DFT results

[DFT (PBEsol)] Al2PtRh in Cmmm: formation energy = -1.01 eV per atom
[MS-B86bl] KSe8 in I-4m2 (remark: doubtful: it relaxed to a cell whose proportions differ from the given one's by over 8%): DOS within ~0.4 eV of EF = 0.553 states/eV per atom
[DFT (r2SCAN)] K3ScCl6 in R-3, +0.8% uniaxial strain along [0001] (remark: without LO-TO splitting): highest Γ-point phonon frequency = 286 cm^-1
[hybrid DFT (HSE06)] CoNiGe2 in Pmc21: atomic volume = 12.9 A^3/atom
[DFT (r2SCAN)] AgK2O2Rb in I4/mmm (remark: without LO-TO splitting): highest Γ-point phonon frequency = 520 cm^-1
[RPA@r2SCAN] CuGa5O8 in F-43m: formation energy = -1.90 eV per atom
[evGW0@r2SCAN] Hf2Sn3S4Se6 in P3m1: calculated smallest direct gap = 1.884 eV
[DFT (PBEsol)] CuFe3Ge2Ni2 in Fmmm: formation energy = -0.14 eV per atom
[MACE-MPA-0+D3(BJ) (machine-learned potential)] InSbSeTe2 in C2/m, +3% [010] uniaxial strain, lateral dimensions fixed (remark: without LO-TO splitting): highest Γ-point phonon frequency = 165 cm^-1
[PBEsol+DMFT] Pt4Ru in I4/m: largest lasting magnetic moment of any d shell in the paramagnetic regime = 0.356 μB, maximum short-time (τ = 0) d-shell moment = 1.639 μB, quasiparticle mass enhancement factor m*/mb = 1.125
[hybrid DFT (HSE06)] Y2Ag3 in I4/mmm: calculated E_gap = 0.00 eV
[DFT (LDA)] rock-salt SeSn: atomic volume = 25.5 A^3/atom [measured: volume 27.27 Å³/atom (diffraction)]
[SevenNet-l3i5 (machine-learned potential)] La2NSn in R-3m: Hill-averaged shear modulus GH = 28.65 GPa, Hill Young's modulus EH = 76.63 GPa, elastic stiffness c11 = 100.6 GPa, elastic stiffness c12 = 57.54 GPa, elastic stiffness c13 = 65.27 GPa, elastic stiffness c33 = 144.3 GPa
[DFT (r2SCAN)] AuLaSeTe in R-3m, keeping the LaAgSeTe lattice (remark: without LO-TO splitting): highest Γ-point phonon frequency = 167 cm^-1
[DFT (LDA)] BaN2 in C2/c (remark: doubtful: it includes the strain energy of another functional's geometry): formation energy = -0.84 eV per atom [measured: formation enthalpy -172 kJ/mol]
[DFT (PBEsol)] Co2NbNi2Rh in Imm2: excess enthalpy over a mechanical mixture of F-43m NbRhNi4 and F-43m NbRhCo4 = 24.18 meV per atom, isotropic Poisson ratio (VRH) = 0.290, polycrystalline longitudinal sound velocity = 6.221 km s⁻¹, speed of sound (shear waves, polycrystal) = 3.382 km s⁻¹, Debye temperature (elastic) = 492.2 K